Computed values

According to SCAN, InBSb2 in P3m1 (remark: doubtful: it includes the strain energy of another functional's geometry) has an enthalpy of formation of 0.4 eV per atom.
According to rev-vdW-DF2, W3O5Se4 in Amm2 (at 1 GPa) has a first-shell W bond distance (max.) of 1.947 Å and a ΔV/V of -3.006 %.
At the HSEsol level, Ge5SiN8 in Pm shows a calculated minimum direct band gap of 3.979 eV.
According to r2SCAN meta-GGA, ZnSbBiSe in P4/nmm (at 3 GPa) has a density of states within about 0.2 eV of the Fermi energy of 0.221 states/eV per atom.
Experiment gives H4FeO2Cl2 (C2/m) a = 7.352, b = 8.561, c = 3.637 Å (298 K, X-ray powder diffraction, on the paper's own axes) and a density of 2.39 g/cm³ (monoclinic, 298 K). At the DFT (PBEsol) level, rokühnite (H4FeO2Cl2) shows an a of 7.497 Å, a lattice parameter b of 8.389 Å, a unit-cell parameter c of 3.454 Å, a ρ_calc of 2.527 g/cm^3, a mean nearest-neighbor separation of 1.360 Å and a β (conventional cell) of 99.96 deg.
According to DFT (PBEsol), W3VSi8 in P2/m has a density of states within about 0.4 eV of the Fermi energy of 0.245 states/eV per atom.
At the MACE-MPA-0+D3(BJ) (machine-learned potential) level, SnSi5C6 in P3m1 shows a C44 of 109.7 GPa.
According to r2SCAN+rVV10, SnWTe4 in P-6m2 (biaxially strained by -3% in the (0001) plane) has a density of states within about 0.2 eV of the Fermi energy of 0.405 states/eV per atom.
At the DFT (PBE) level, La2YLuO6 in Cm shows an a of 13.61 Å, a lattice parameter b of 3.824 Å, a unit-cell parameter c of 6.504 Å, a ρ_calc of 7.064 g/cm^3, a mean nearest-neighbor separation of 2.293 Å and a β (conventional cell) of 117.7 deg.
At the optB88-vdW level, ordered Mg0.5Zn0.5S0.75Se0.25 in Amm2 (biaxially strained by -2% in the (100) plane) shows a hole effective mass mh* harmonically averaged over directions of 0.537 m0, an elastic strain energy of 6.213 meV atom⁻¹ and a ⟨σ∥⟩ (tension positive) of -2.097 GPa.
At the PET-OMAD-S (machine-learned potential) level, ordered Sn0.25Ge0.75 in P3m1 (uniaxial [0001] strain of -2.4%) shows an elastic strain energy of 4.343 meV atom⁻¹ and a uniaxial stress (+ tensile, − compressive) of -2.271 GPa.
According to DFT (PBEsol), ordered Hf0.25Zr0.75O2 in Pmm2 has an a of 3.579 Å, a lattice parameter b of 7.155 Å, a unit-cell parameter c of 5.165 Å, a ρ_calc of 7.285 g/cm^3 and a mean nearest-neighbor separation of 2.070 Å.
According to RPBE, CsCl-type RuSi in Pm-3m has an average volume per atom of 13 Å^3/atom.
As measured, Co (Fm-3m) has a Young's modulus of 199.7 GPa (β (fcc), 298 K) and a C11 of 225 GPa (298 K). As measured, Co (P63/mmc) has a shear modulus of 79.3 GPa. At the optB86b-vdW level, β-Co shows a density of states within about 0.2 eV of the Fermi energy of 1.174 states/eV per atom, an average Fermi velocity of 3.658 10⁵ m/s, a degree of spin polarisation around EF of -74.31 %, a G_VRH of 108.7 GPa, an isotropic Young's modulus in the Voigt–Reuss–Hill (VRH) scheme of 281.3 GPa and a C11 of 313.1 GPa.
According to DFT (PBEsol), InLiO in P4/mmm (-2.25% biaxial strain in (001), no Poisson relaxation) has a density of states within about 0.2 eV of the Fermi energy of 0.144 states/eV per atom, an elastic strain energy of 8.060 meV atom⁻¹ and a ⟨σ∥⟩ (tension positive) of -4.214 GPa.
At the DFT (PBE) level, In2NSb in P-4m2 (remark: without LO-TO splitting) shows a highest phonon wavenumber at q = 0 (without LO–TO splitting) of 373 cm^-1.